Calculated properties

HSE06 predicts that a W-on-Sc substitution (3-fold site) in Sc$_3$C$_2$Sb (P6$_3$/mmc) (1 in every 18 substituted) (remark: doubtful: the cells may differ in a second way, such as a distortion that only some of them made, so their differences needn't come from the stated change) has a substitution energy E$_{sub}$ of -0.42 eV. SCAN+rVV10 gives ScNi$_4$Au (F$\bar{4}$3m) a cell volume per atom of 12.6 Å³/atom. HISS predicts that a CaCdPH(11$\bar{2}$0) slab (P6$_3$mc) (film 10.5 angstroms in thickness) (remark: doubtful: it includes the strain energy of another functional's geometry) has an E$_{surf}$ of 0.75 J/m2. optB86b-vdW predicts that a Se-on-As substitution in chalcopyrite ZnSnAs$_2$ (I$\bar{4}$2d) (1 in every 16 substituted) (remark: doubtful: it includes the strain energy of another functional's geometry) has a substitution energy E$_{sub}$ of -0.09 eV. PBEsol gives a Hf-on-Y substitution (site 2 of 2) in Y$_3$GeTe$_2$ (C2/m) (1 in every 18 substituted) a substitution energy E$_{sub}$ of 1.78 eV. HSE06 gives the (100) surface of Cu2Zn3 (Fdd2) (8.7 Å film) a density of electronic states g(E) within roughly 0.2 eV on either side of the Fermi level of 0.260 states/eV per atom. LDA gives Pt substituting for Ge in GeS2 (P42/nmc) (1 in 8) an optical reflectance for 589 nm light of 32.15 %, an index of refraction n for 589 nm light of 3.108, an Im(ñ) at 589 nm of 1.202 and an index of refraction n for 193 nm light of 1.889. SCAN+rVV10 gives an O-on-F substitution (site 4 of 6) in BaBi$_2$F$_{12}$ (P$\bar{1}$) (1 in every 24 substituted) (remark: doubtful: the result may have an error that comes from the set-up or the analysis) a calculated widest gap in the density of states around E$_F$ of 2.022 eV. rVV10 predicts that a P-on-Se substitution (site 4 of 4) in Ta$_3$MnSe$_8$ (Imm2) (1 in every 16 substituted) (remark: not the ground state) has a density of electronic states g(E) within roughly 0.4 eV on either side of the Fermi level of 0.521 states/eV per atom, a degree of spin polarisation around E$_F$ of -7.86 %, a total magnetization of the cell of 3.375 μB and a maximum spin magnetic moment on a single atom of 2.003 μB. r2SCAN+D3(BJ) predicts that a RhZnSb(110) slab (F$\bar{4}$3m) (film 12.8 angstroms in thickness) has a density of electronic states g(E) within roughly 0.2 eV on either side of the Fermi level of 0.493 states/eV per atom. SCAN+rVV10 predicts that the (11-20) surface of In4P3Sb (R3m) (4.3 Å film) has a valence band maximum below the vacuum level of 5.42 eV. r2SCAN+D3(BJ) predicts that a SrRhF$_6$(11$\bar{2}$0) slab (R$\bar{3}$m) (film 10.8 angstroms in thickness) (remark: doubtful: the smearing may have much effect on the result) has a maximum spin magnetic moment on a single atom of 0.664 μB. SevenNet-l3i5 (machine-learned potential) gives MnRu2RhGa2 (C2/m) (remark: not the ground state) a formation energy of -0.33 eV atom⁻¹. HSEsol gives a neutral La-on-Zr antisite in LaZr2Ir2 (I4/mmm) (25-atom cell) a density of electronic states g(E) within roughly 0.4 eV on either side of the Fermi level of 0.639 states/eV per atom. HSE06 gives Ba$_3$Lu$_4$O$_9$ (R3) a cell volume per atom of 16.3 Å³/atom. Experiment gives it a volume of 16.24 Å³/atom (diffraction). LDA gives neutral Sn on the Se site (next to 1 Ca and 5 Sn) in CaSn$_3$Se$_4$ (Cmmm) (32-atom supercell, referenced to the pure elements) (remark: doubtful: it includes the strain energy of another functional's geometry) a formation energy E$_f$ of 2.40 eV.